{"compound": "CsRhTe2", "space_group": "R-3m", "method": "PBEsol", "remark": "doubtful", "mean electronic dielectric constant ε_∞": 17.60, "isotropic average of the lattice thermal conductivity tensor at room temperature [W/m-K]": 1.912, "lattice thermal conductivity perpendicular to the c axis at room temperature [W/m-K]": 2.299, "lattice thermal conductivity parallel to c (300 K) [W/m-K]": 1.139, "Tr(κ_L)/3 at room temperature with zero isotopic mass variance [W/m-K]": 1.919, "n_avg (long-wavelength limit, mean over directions)": 4.195}
{"compound": "Ir-Pt compound IrPt", "space_group": "Pmma", "method": "r²SCAN", "lowest ω_opt(Γ) (< 0 if imaginary) [cm⁻¹]": 56.95}
{"compound": "rubidium silver sulfide (RbAgS)", "space_group": "P63/mmc", "method": "LDA", "remark": "doubtful: the gap is so narrow that the bands may be inverted", "orientationally averaged effective hole mass (harmonic average) [m_e]": 0.115}
{"compound": "ScTi2TaO8", "space_group": "I-4m2", "method": "r²SCAN", "remark": "without LO-TO splitting", "maximum zone-center phonon frequency (no LO-TO splitting) [cm⁻¹]": 947}
{"compound": "silver lead phosphide (AgPbP)", "space_group": "R3m", "method": "SOGGA", "remark": "doubtful: the gap is so narrow that the bands may be inverted", "electron effective mass m* [m_e]": 0.06}
{"compound": "yttrium indium oxide (Y3InO)", "space_group": "Pm-3m", "method": "MS-B86bl", "volume [Å^3/atom]": 22}
{"compound": "spinel zinc gallium oxide", "system": "-1% [111] uniaxial strain", "method": "LC-ωPBE", "computed band gap [eV]": 9.9}
{"compound": "calcium rhodium cobalt boride (Ca2Rh3Co2B4)", "space_group": "Fmmm", "method": "PBEsol", "K_0 [GPa]": 172}
{"compound": "LaMoN3", "space_group": "Cmcm", "method": "PBEsol", "formation energy per atom [eV per atom]": -0.9}
{"compound": "RbFeS2", "space_group": "C2/c", "system": "on the lattice of RbFeSe2", "method": "HSE06", "magnetic moment per atom [Bohr magnetons per atom]": 0.0}
{"compound": "TaB2", "space_group": "P63/mmc", "measured": "TaB2 (P6/mmm): shear modulus 228 GPa (powder), Young's modulus 551 GPa", "method": "HISS", "DOS near E_F (about ±0.4 eV) [states/eV per atom]": 0.076, "G_H [GPa]": 273.1, "Young's modulus E in the Hill approximation [GPa]": 635.7, "elastic stiffness constant C11 [GPa]": 641.0, "elastic stiffness constant C12 [GPa]": 136.3, "elastic stiffness constant C13 [GPa]": 137.3}
{"compound": "MgZn2PBr3", "space_group": "Pm", "method": "optPBE-vdW", "computed smallest valence-to-conduction band gap at the same k-point [eV]": 1.771}